Task: estimate the PET-OMat-S+D3(BJ) (machine-learned potential) result for BiSbSe3 (R3m, no. 160).
Answer: shear modulus (Hill average) 19.21 GPa, Young's modulus (Hill average) 49.48 GPa, elastic constant C11 76.93 GPa, elastic constant C12 24.95 GPa, elastic constant C13 26.25 GPa and elastic constant C33 48.85 GPa

Task: estimate the EAM (force field) result for TiMoCu2 (P4mm) (remark: doubtful: it relaxed to a cell whose proportions differ from the given one's by over 8%).
Answer: shear modulus (Hill average) 57.14 GPa, Young's modulus (Hill average) 149.0 GPa, elastic constant C11 185.4 GPa, elastic constant C12 110.5 GPa, elastic constant C13 103.1 GPa and elastic constant C33 146.9 GPa

Task: estimate the rigid-ion Morse (force field) result for ordered Mg0.75Zn0.25O (Pm-3m, no. 221).
Answer: shear modulus (Hill average) 103.5 GPa, Young's modulus (Hill average) 258.8 GPa and energy relative to the R-3m structure 1.58 meV/atom

Task: estimate the SevenNet-l3i5 (machine-learned potential) result for CuNbO3 (R-3c, no. 167).
Answer: shear modulus (Hill average) 50.15 GPa, Young's modulus (Hill average) 138.8 GPa, elastic constant C11 299.8 GPa, elastic constant C12 188.4 GPa, elastic constant C13 157.1 GPa and elastic constant C33 228.4 GPa

Q: What does MACE-MPA-0 (machine-learned potential) give for ordered MgS0.5Se0.5 (P-4m2, no. 115)?
A: The shear modulus (Hill average) is 18.40 GPa, the Young's modulus (Hill average) is 49.43 GPa, the elastic constant C11 is 82.80 GPa, the elastic constant C12 is 28.44 GPa, the elastic constant C13 is 45.43 GPa and the elastic constant C33 is 68.20 GPa.

Task: estimate the PET-OMat-S (machine-learned potential) result for FeReS4 (P2/m).
Answer: shear modulus (Hill average) 100.2 GPa and Young's modulus (Hill average) 243.4 GPa

Q: What does PET-MAD-S 1.6 (machine-learned potential) give for TiTaRu2 (Fm-3m, no. 225)?
A: The shear modulus (Hill average) is 84.55 GPa, the Young's modulus (Hill average) is 217.3 GPa, the elastic constant C11 is 271.4 GPa, the elastic constant C12 is 117.1 GPa, the elastic constant C44 is 89.88 GPa and the Poisson's ratio (Hill average) is 0.285.

Task: estimate the SevenNet-l3i5 (machine-learned potential) result for ordered Mg1.5Zn1.5WN4 (Pm, no. 6).
Answer: shear modulus (Hill average) 42.38 GPa, Young's modulus (Hill average) 113.8 GPa, Poisson's ratio (Hill average) 0.343, longitudinal speed of sound in a polycrystal 5.442 km/s, transverse speed of sound in a polycrystal 2.661 km/s and elastic Debye temperature 378.6 K

Q: What does PET-MAD-S 1.6 (machine-learned potential) give for cubic WO3?
A: The shear modulus (Hill average) is 118.1 GPa, the Young's modulus (Hill average) is 300.5 GPa, the elastic constant C11 is 575.4 GPa, the elastic constant C12 is 42.70 GPa and the elastic constant C44 is 63.59 GPa.

Task: estimate the GFN1-xTB (tight binding) result for ordered Si0.5Ge0.5 (F-43m, no. 216) (on the lattice of SiSn).
Answer: shear modulus (Hill average) 26.43 GPa, Young's modulus (Hill average) 69.22 GPa, elastic constant C11 95.58 GPa, elastic constant C12 43.08 GPa, elastic constant C44 26.55 GPa and Poisson's ratio (Hill average) 0.310

Q: What does MACE-MPA-0 (machine-learned potential) give for MnFe2 (C2/m, no. 12) (remark: doubtful)?
A: The shear modulus (Hill average) is 81.38 GPa, the Young's modulus (Hill average) is 199.9 GPa, the Poisson's ratio (Hill average) is 0.228, the longitudinal speed of sound in a polycrystal is 5.191 km/s, the transverse speed of sound in a polycrystal is 3.081 km/s and the elastic Debye temperature is 460.1 K.

Task: estimate the SevenNet-l3i5 (machine-learned potential) result for Ag2Nb8O21 (C2/m, no. 12).
Answer: shear modulus (Hill average) 54.77 GPa, Young's modulus (Hill average) 150.3 GPa, Poisson's ratio (Hill average) 0.372, longitudinal speed of sound in a polycrystal 6.784 km/s, transverse speed of sound in a polycrystal 3.066 km/s and elastic Debye temperature 450.8 K

Task: estimate the PBE result for ordered In0.5Al0.5P0.5Sb0.5 (Pmm2, no. 25).
Answer: shear modulus (Hill average) 29.16 GPa and Young's modulus (Hill average) 74.07 GPa

Task: estimate the SevenNet-0 (machine-learned potential) result for Na2Li2OI2 (I4/mmm, no. 139).
Answer: shear modulus (Hill average) 9.94 GPa, Young's modulus (Hill average) 25.77 GPa, elastic constant C11 43.95 GPa, elastic constant C12 7.75 GPa, elastic constant C13 15.30 GPa and elastic constant C33 27.01 GPa

Q: What does PBE give for ordered GaSb0.5As0.25P0.25 (P-42m, no. 111) (remark: doubtful)?
A: The shear modulus (Hill average) is 27.69 GPa, the Young's modulus (Hill average) is 70.90 GPa, the elastic constant C11 is 81.19 GPa, the elastic constant C12 is 43.11 GPa, the elastic constant C13 is 36.66 GPa and the elastic constant C33 is 88.64 GPa.

Task: estimate the EAM (force field) result for Ni3Al7 (Im-3m, no. 229).
Answer: shear modulus (Hill average) 10.62 GPa, Young's modulus (Hill average) 30.69 GPa, elastic constant C11 111.2 GPa, elastic constant C12 84.03 GPa and elastic constant C44 8.99 GPa

Task: estimate the PET-OMAD-S (machine-learned potential) result for HfTaTi2Si4 (Pm).
Answer: shear modulus (Hill average) 100.4 GPa and Young's modulus (Hill average) 248.5 GPa

Q: What does RPBE give for wurtzite ZnTe (P63mc)?
A: The shear modulus (Hill average) is 16.20 GPa, the Young's modulus (Hill average) is 41.89 GPa, the elastic constant C11 is 60.21 GPa, the elastic constant C12 is 25.69 GPa, the elastic constant C13 is 16.95 GPa and the elastic constant C33 is 63.71 GPa.
Experiment gives ZnTe (F-43m) a shear modulus of 23.4 GPa and a Young's modulus of 61.1 GPa.

Q: What does LDA give for NaCl-type BaSe?
A: The shear modulus (Hill average) is 25.13 GPa, the Young's modulus (Hill average) is 63.62 GPa, the elastic constant C11 is 107.5 GPa, the elastic constant C12 is 14.19 GPa and the elastic constant C44 is 16.17 GPa.

Q: What does SevenNet-0 (machine-learned potential) give for rock-salt TiN (Fm-3m)?
A: The shear modulus (Hill average) is 144.3 GPa, the Young's modulus (Hill average) is 372.6 GPa, the elastic constant C11 is 645.1 GPa, the elastic constant C12 is 122.0 GPa, the elastic constant C44 is 94.76 GPa and the Poisson's ratio (Hill average) is 0.290.
Measurements on it find a shear modulus of 192 GPa (cubic), a Young's modulus of 343 GPa, a C11 of 625 GPa (cubic), a C12 of 165 GPa (cubic), a C44 of 163 GPa (cubic) and a Poisson's ratio of 0.19 (polycrystal, 298 K).

Task: estimate the r²SCAN result for MgZn5STe5 (P3m1, no. 156) (on the lattice of CdZn5STe5).
Answer: shear modulus (Hill average) 21.50 GPa, Young's modulus (Hill average) 56.06 GPa, elastic constant C11 76.90 GPa, elastic constant C12 34.91 GPa and elastic constant C13 26.70 GPa

Q: What does PET-OMat-S (machine-learned potential) give for InGa4AlP6 (Cm, no. 8)?
A: The shear modulus (Hill average) is 44.49 GPa and the Young's modulus (Hill average) is 110.8 GPa.

Q: What does PET-OMat-S (machine-learned potential) give for rutile GeO2 (P42/mnm) (at 5 GPa)?
A: The shear modulus (Hill average) is 121.4 GPa, the Young's modulus (Hill average) is 310.0 GPa, the elastic constant C11 is 276.4 GPa, the elastic constant C12 is 194.0 GPa, the elastic constant C13 is 168.8 GPa and the elastic constant C33 is 524.0 GPa.
Experimentally, GeO2 (P42/mnm) at ambient pressure has a C33 of 599.4 GPa (single crystal, ultrasonics). Experimentally, GeO2 (rutile structure, P42/mnm) at ambient pressure has a C11 of 337.2 GPa (298 K), a C12 of 188.2 GPa (298 K) and a C13 of 187.4 GPa (298 K). Experimentally, GeO2 (tetragonal, P42/mnm) at ambient pressure has a shear modulus of 150 GPa and a Young's modulus of 378 GPa (isotropic average).

Q: What does LDA give for PbSnSe2 (P4/mmm, no. 123) (remark: doubtful)?
A: The shear modulus (Hill average) is 35.34 GPa, the Young's modulus (Hill average) is 88.40 GPa, the elastic constant C11 is 103.9 GPa, the elastic constant C12 is 61.45 GPa, the elastic constant C13 is 11.31 GPa and the elastic constant C33 is 156.2 GPa.